Formula  Space group  Theory  ΔEf [eV/atom]  measured
SrAl2O(BO3)2  R32  r2SCAN  -3.06  -
rubidium stannate (Rb2SnO3)  Cmc21, orthorhombic  optB86b-vdW  -1.75  -
HfTiO4  P2/c  r2SCAN  -3.54  HfTiO4 (orthorhombic alpha-PbO2 type, disordered, Pbcn): formation enthalpy -2034 kJ/mol (powder, 298 K, oxide-melt solution calorimetry with tabulated oxide enthalpies)
MnRhAs  P-62m  r2SCAN  -0.52  -
MgI2O4F4  C2/m  r2SCAN  -1.48  -
MgMn2Sb2  P-3m1  r2SCAN+rVV10  -0.25  -
Hg2HfCl6  P312  r2SCAN+rVV10  -1.45  -
Sc2GaF9  P-3m1  r2SCAN  -3.80  -
Sc-Mg-Ga compound Sc2MgGa2  P4/mbm, tetragonal  r2SCAN  -0.57  -
Na2ZnSe2  Cmc21  r2SCAN+rVV10  -1.11  -
In-Pb compound InPb3  R-3m, rhombohedral  r2SCAN  0.01  -
CaB2C4  Amm2, orthorhombic  r2SCAN+rVV10  -0.32  -